First-principles data

compound & symmetry & system & measured & theory & remark & result \\
\hline
Mo3ReS6Se2 & P3m1 & - & - & PBE+D3(BJ) & - & a-axis length 3.160 Å; lattice parameter c 24.46 Å; ρ 6.469 g/cm3; mean nearest-neighbor separation 2.419 Å; minimum first-shell distance around S 2.365 Å; distance from sulfur to the furthest atom in its first coordination sphere 2.403 Å \\
O6Pb2RuTa & Fm-3m & - & - & DFT-PBE & - & a-axis length 8.068 Å; ρ 10.02 g/cm3; mean nearest-neighbor separation 2.174 Å; minimum first-shell distance around Pb 2.852 Å; distance from lead to the furthest atom in its first coordination sphere 2.852 Å \\
S4SnZr & P-3m1 & - & - & r²SCAN+D3(BJ) & - & a-axis length 3.666 Å; lattice parameter c 11.77 Å; ρ 4.100 g/cm3; mean nearest-neighbor separation 2.566 Å \\
NaZnCO3F & P-6m2 & at 2 GPa & - & DFT-r2SCAN & - & a-axis length 4.838 Å; lattice parameter c 3.778 Å; ρ 3.629 g/cm3; mean nearest-neighbor separation 1.618 Å; minimum first-shell distance around O 1.283 Å; distance from oxygen to the furthest atom in its first coordination sphere 1.283 Å \\
AgAlCu & P3m1 & uniaxially strained by -1.2% along [0001] & - & DFT-PBEsol & - & a-axis length 2.820 Å; lattice parameter c 6.331 Å; ρ 7.553 g/cm3; mean nearest-neighbor separation 2.590 Å; minimum first-shell distance around Al 2.530 Å; distance from aluminum to the furthest atom in its first coordination sphere 2.820 Å \\
InGa3PAs3 & Pmm2 & - & - & DFT-PBE & - & a-axis length 4.102 Å; cell length b 8.192 Å; lattice parameter c 5.803 Å; ρ 4.936 g/cm3; mean nearest-neighbor separation 2.462 Å \\
NiO6V2 & - & nanosheet & - & DFT-PBEsol & - & a-axis length 3.062 Å; cell length b 9.666 Å; mean nearest-neighbor separation 1.718 Å; separation of the outermost nuclei along the surface normal 6.062 Å; minimum first-shell distance around O 1.641 Å; distance from oxygen to the furthest atom in its first coordination sphere 1.783 Å \\
AlBiO3 & R3c & external pressure of 5 GPa & AlBiO3 (R3c) at ambient pressure: a = 5.375, c = 13.391 Å (powder); AlBiO3 (perovskite, R3c) at ambient pressure: density = 8.201 g/cm³ (from unit-cell volume) & DFT-PBEsol & - & a-axis length 5.316 Å; lattice parameter c 13.05 Å; ρ 8.856 g/cm3; mean nearest-neighbor separation 1.967 Å; average of the 6 shortest interatomic distances from the Al site 1.902 Å \\
MoReTe4 & C2/m & uniaxially strained by -1.2% along [010] & - & rev-vdW-DF2 & - & a-axis length 29.39 Å; cell length b 3.376 Å; lattice parameter c 6.254 Å; ρ 8.634 g/cm3; mean nearest-neighbor separation 2.702 Å; minimum first-shell distance around Re 2.660 Å \\
wolframite-type ScTaO4 & P2/c & -1.5% biaxial strain in the (001) plane & - & DFT-PBEsol & - & a-axis length 4.725 Å; cell length b 5.585 Å; lattice parameter c 5.159 Å; ρ 7.074 g/cm3; mean nearest-neighbor separation 1.946 Å; minimum first-shell distance around Sc 2.058 Å \\
AlLa2O6Sc & P4/mmm & external pressure of 4 GPa & - & DFT-PBE & - & a-axis length 5.501 Å; lattice parameter c 3.959 Å; ρ 6.178 g/cm3; mean nearest-neighbor separation 2.072 Å; minimum first-shell distance around La 2.751 Å; distance from lanthanum to the furthest atom in its first coordination sphere 2.776 Å \\
HgK2Te4Ti & I-42m & - & - & DFT-PBE & - & a-axis length 8.858 Å; lattice parameter c 7.065 Å; ρ 5.015 g/cm3; mean nearest-neighbor separation 2.909 Å; minimum first-shell distance around K 3.533 Å; distance from potassium to the furthest atom in its first coordination sphere 3.822 Å \\
Al3GaIn2N6 & Cm & - & - & DFT-PBEsol & - & a-axis length 11.92 Å; cell length b 3.249 Å; lattice parameter c 7.801 Å; ρ 5.281 g/cm3; mean nearest-neighbor separation 1.940 Å; conventional-cell β 104.9 deg \\
BaIr6ScSi4 & P6/mmm & external pressure of 12 GPa & - & DFT-PBEsol & - & a-axis length 5.470 Å; lattice parameter c 7.221 Å; ρ 12.85 g/cm3; mean nearest-neighbor separation 2.507 Å; minimum first-shell distance around Sc 3.158 Å; distance from scandium to the furthest atom in its first coordination sphere 3.611 Å \\
PdNiSi2 & Pmn21 & -3% uniaxial strain along [010] & - & DFT-PBE & - & a-axis length 3.473 Å; cell length b 5.272 Å; lattice parameter c 5.926 Å; ρ 6.771 g/cm3; mean nearest-neighbor separation 2.354 Å; minimum first-shell distance around Ni 2.365 Å \\
CGeSiSn & P3m1 & - & - & DFT-PBEsol & - & a-axis length 3.705 Å; lattice parameter c 6.173 Å; ρ 5.237 g/cm3; mean nearest-neighbor separation 2.100 Å; minimum first-shell distance around Sn 2.254 Å; distance from tin to the furthest atom in its first coordination sphere 2.254 Å \\
CdMnO6Ti2 & R3 & ε_biax = +0.75% in the (0001) plane & - & DFT-PBE & - & a-axis length 5.264 Å; lattice parameter c 14.52 Å; ρ 5.134 g/cm3; mean nearest-neighbor separation 1.951 Å; minimum first-shell distance around Mn 2.111 Å; distance from manganese to the furthest atom in its first coordination sphere 2.296 Å \\
hexagonal InN & - & ε_biax = +0.5% in the (0001) plane & unstrained InN (hexagonal, P63mc): density = 6.89 g/cm³; unstrained InN (wurtzite, P63mc): a = 3.545, c = 5.703 Å (298 K) & DFT-PBEsol & - & a-axis length 3.549 Å; lattice parameter c 5.680 Å; ρ 6.906 g/cm3; mean nearest-neighbor separation 2.158 Å; minimum first-shell distance around N 2.158 Å; distance from nitrogen to the furthest atom in its first coordination sphere 2.164 Å \\
BiCr3Na2O8 & R-3m & - & - & PBE+U & - & a-axis length 6.209 Å; lattice parameter c 15.93 Å \\
GeMnO4 & Cmmm & - & - & DFT-PBE & not the ground state & a-axis length 6.300 Å; cell length b 6.347 Å; lattice parameter c 2.896 Å; ρ 5.493 g/cm3; mean nearest-neighbor separation 1.896 Å \\
MgO3Ti & C2/m & - & MgO3Ti (R-3): density = 3.85 g/cm³ & DFT-PBE & - & a-axis length 12.60 Å; cell length b 3.054 Å; lattice parameter c 6.144 Å; ρ 3.502 g/cm3; mean nearest-neighbor separation 1.904 Å; conventional-cell β 105.4 deg \\
CdCo5O6 & P3m1 & external pressure of 8 GPa & - & DFT-PBE & - & a-axis length 3.186 Å; lattice parameter c 16.04 Å; ρ 5.926 g/cm3; mean nearest-neighbor separation 1.945 Å; average of the 4 shortest interatomic distances from the Co site 1.935 Å \\
GdMn2Sb2 & P-3m1 & - & - & DFT-PBE & - & a-axis length 4.442 Å; lattice parameter c 7.300 Å; ρ 6.798 g/cm3; mean nearest-neighbor separation 2.806 Å; minimum first-shell distance around Mn 2.721 Å; distance from manganese to the furthest atom in its first coordination sphere 2.744 Å \\
PdSSe & Pca2_1 & - & - & rev-vdW-DF2 & - & a-axis length 5.681 Å; cell length b 7.392 Å; lattice parameter c 5.773 Å; ρ 5.957 g/cm3; mean nearest-neighbor separation 2.301 Å; minimum first-shell distance around S 2.273 Å \\